Calculated properties

Formula; Symmetry; System; Functional; Remark; Calculated E_gap [eV]; measured
SrYSn4; No. 119; -; DFT (LDA); -; 0.0; -
2H-chromium disulfide; No. 194; +1.8% shear, axes [11-20] and [0001]; r²SCANh; -; 1.3; -
SbAuNiSn; P3m1; -; DFT-HSE06; -; 0.0; -
RbK3Na2P2; No. 156; -; DFT-HSE06; -; 0.9; -
Hf2Nb2Al3; P6/mmm; -; DFT-PBEsol; -; 0.0; -
ordered ZnS0.5Te0.5; No. 160; +3% isotropic strain within the (10-10) plane; PBE0-1/3; -; 2.1; unstrained ZnS0.5Te0.5 (alloy): band gap 2.36 eV
Ti4Pt4Ge3Si; No. 25; -; LC-ωPBE; -; 5.9; -
AuB; No. 139; -; TPSS; -; 0.0; -
Ba2ScSbO6; Fm-3m; +0.75% biaxial strain in the (001) plane; DFT-HSE06; -; 5.2; unstrained Ba2ScSbO6 (Fm-3m): band gap 4.2 eV (powder, diffuse reflectance)
tantalum(V) oxide; No. 59; -; DSH; -; 4.9; Ta2O5 (phase not stated): band gap 4.2 eV (300 K)
Mg2BiAsO6; No. 63; -; HISS+SOC; -; 5.0; -
Hf5Al; Cmmm; -; DFT-r2SCAN; -; 0.0; -
TiPd3Si8; No. 221; at the lattice parameters of NiPd3Si8; AM05; -; 0.0; -
wurtzite BeS; P63mc; -; TPSS; -; 3.9; BeS (F-43m): band gap 5.5 eV
BiSbSe3; No. 10; -; rVV10; -; 0.0; -
MgZnGeO4; No. 74; -; DFT-HSE06; -; 4.0; -
cyclohexaselenium (elemental selenium); -; 4 GPa; HSE06+D3; -; 1.9; Se (rhombohedral (Se6 rings), R-3) at ambient pressure: band gap 1.9 eV
BaMgPt2Zn; No. 119; -; TM; -; 0.0; -
LiYTe2; P4/mmm; -; DFT-HSE06; -; 0.5; -
LaHfAu2Ga2; No. 187; -; DFT-HSE06; -; 0.0; -
K2MnCl4Br2; I4/mmm; -1.2% biaxial strain in the (001) plane; DD-r²SCANH; -; 2.1; -
CdSnAsSb; No. 24; -; DFT-r2SCAN; -; 0.0; -
MgZn4Se2Te3; No. 160; under uniaxial strain of +2% in the [1-100] direction; DFT-HSE06; -; 1.5; -
rutile GeO2; P42/mnm; -; DFT-HSE06; -; 3.8; band gap 4.68 eV (rutile)
HfMoSe3Te; P3m1; on the lattice of TiMoSe3Te; rVV10; -; 0.0; -
B5N4P; I-4; +0.8% uniaxial strain along [001]; SOGGA11-X; -; 6.2; -
NaRhF6; No. 148; -; rMS-RPBEl; doubtful: it relaxed to a cell whose proportions differ from the given one's by over 8%; 0.0; -
Li3RhO4; Cmmm; +2% biaxial strain in the (010) plane; DFT-HSE06; -; 2.2; -
Fr2CuAgO4; No. 38; +3% uniaxial deformation along [100], cell otherwise fixed; DFT-HSE06; -; 2.7; -
titanium(IV) selenide; No. 186; -; DFT-r2SCAN; -; 0.0; TiSe2 (1T, normal state (1x1x1), P-3m1): band gap 0.08 eV (300 K, ARPES)
WPt2; Immm; -0.75% uniaxial strain along [100]; DFT-HSE06; -; 0.0; -
TiFe2Sn; No. 225; at the lattice parameters of TiRu2Sn; DFT-r2SCAN; doubtful; 0.0; -